Simulation summary

| formula | space group | case | measured | theory | remark | result |
|---|---|---|---|---|---|---|
| HfNb2CN2 | P3m1 | - | - | PBE | doubtful: it includes the strain energy of another functional's geometry | formation energy per atom -1.12 eV per atom |
| Y2Mn2S7 | Fd-3m | spins ferromagnetic | - | PBEsol | - | formation energy per atom -1.20 eV per atom |
| Cl3 K2 Na1 | P-3m1 | - | - | PBE | - | calculated min. direct gap 4.971 eV |
| B6 Ce1 | Pm-3m | ε_[111] = +1%, uniaxial | - | r²SCAN | - | net magnetic moment μ 0.13 μB/atom |
| GdAlO3 | R-3c | - | GdAlO3 (Pnma): ordered moment = 6.1 μB (for Gd, below 0.83 of the Néel temperature, neutron diffraction) | PBE | - | max. atomic spin moment ms 6.779 μ_B |
| Nb1 Si4 Ta2 Zr1 | Pmmm | - | - | PET-OMat-S (machine-learned potential) | without LO-TO splitting | highest-frequency Γ mode without LO–TO splitting 381 cm⁻¹ |
| TaHf2C2Si | P3m1 | on the lattice of TaTi2C2Si | - | PBEsol | - | DOS near EF (about ±0.4 eV) 0.278 states/eV per atom |
| rock-salt LiCl | Fm-3m | - | longitudinal speed of sound = 5.17 km/s (rock salt, 300 K, Hill average of single-crystal constants, ultrasonic pulse), transverse speed of sound = 3.06 km/s (at 298 K), Debye temperature = 422 K (calorimetric, low-temperature limit) | PET-MAD-S 1.6 (machine-learned potential) | - | polycrystalline longitudinal sound velocity 5.600 km/s; vt (polycrystal) 3.308 km/s; Debye temperature (elastic) 426.3 K |
| La1 Sc1 Si1 | I4/mmm | - | - | LDA | - | DOS near EF (about ±0.2 eV) 1.258 states/eV per atom |
| orthorhombic PdSi | - | - | - | PBE | - | DOS near EF (about ±0.2 eV) 0.239 states/eV per atom |
| Ga4 O8 Si1 | C2/m | - | - | PBEsol | - | atomic volume 10.5 Å³/atom |
| Al1 P5 Sb4 | R3m | - | - | PBE | - | formation energy per atom 0.06 eV per atom |
| L12 Fe3Ni | Pm-3m | - | - | PBEsol | - | K0 180 GPa |
| Sc2GaN3 | P-3m1 | - | - | SevenNet-0 (machine-learned potential) | - | formation energy per atom -1.32 eV per atom |
| rhombohedral Al4C3 | R-3m | +2.4% uniaxial strain along [1-100] | unstrained Al4C3 (R-3m): volume = 11.42 Å³/atom (diffraction) | PBE | - | atomic volume 11.8 Å³/atom |
| Ba2 Fe1 Nb1 O6 | Pmm2 | - | - | PBE | - | atomic volume 13.9 Å³/atom |
| theta-CuGa2 | P4/mmm | ε_[110] = +0.5%, uniaxial | - | PBE | - | mean strain normal to the load axis -0.102 % |
| C1 Si1 | P6_3/mmc | - | C1 Si1 (R3m): volume = 10.33 Å³/atom (diffraction) | PET-OMat-S (machine-learned potential) | - | atomic volume 8.5 Å³/atom |
| C6 Si5 Sn1 | P3m1 | under biaxial strain of -2.4% in the (0001) plane | - | GFN1-xTB (tight binding) | - | atomic volume 11.1 Å³/atom |
| Al3 Co1 Cu1 | P3m1 | under biaxial strain of +2% in the (11-20) plane | - | PBEsol | - | atomic volume 14.2 Å³/atom |
| C1 Ge1 Sn2 | R3m | under biaxial strain of +0.75% in the (0001) plane | - | LDA | - | strain perpendicular to the (0001) plane -0.428 % |
| Ni3 Te8 V1 | - | atomically thin sheet, strained +0.75% along both in-plane axes | - | SevenNet-0 (machine-learned potential) | - | E(ε) − E(0) 0.290 meV atom⁻¹; mean in-plane 2D stress (positive = tensile) 0.161 N/m |
| AlB3N4 | P-4m2 | +1.5% biaxial strain in the (110) plane | - | PET-OMat-S (machine-learned potential) | - | atomic volume 7.1 Å³/atom |
| Br2 Cl2 Mg1 Pb1 | Cm | - | - | PET-OMat-S+D3(BJ) (machine-learned potential) | - | polycrystalline shear modulus in the Voigt-Reuss-Hill approximation 9.76 GPa; E_VRH 24.88 GPa |
| ordered Ge1.5Si1.5N4 | Pm | under biaxial strain of -1.5% in the (001) plane | - | r²SCAN | - | electron effective mass m* 0.37 m_e |
| Fe4 Ge1 Mg1 O8 | F-43m | ferromagnetic order | - | PBEsol | - | DOS near EF (about ±0.4 eV) 0.451 states/eV per atom; spin polarisation in the vicinity of the Fermi level -68.94 %; max. atomic spin moment ms 3.574 μ_B |
| ordered Sn0.5Si2Ge1.5C | Cm | - | - | PBEsol | - | atomic volume 17.2 Å³/atom |
| ordered Na0.75Li0.25I | R-3m | - | - | PBE+D3(BJ) | - | atomic volume 30.6 Å³/atom |
| BaZrS3 | P63/mmc | - | BaZrS3 (Pnma): band gap = 1.94 eV (powder) | HSE06+D3(BJ) | - | calculated E_gap 0.68 eV |
| ordered MgHf0.5Zr0.5O3 | I4/m | - | - | PBEsol | - | atomic volume 12.2 Å³/atom |
| Eu1 Si2 Zn1 | I4_1/amd | - | - | PBE+U | - | max. atomic spin moment ms 6.680 μ_B |
| Ge1 Hf1 O7 Y2 | Cm | - | - | PBE | - | atomic volume 15.5 Å³/atom |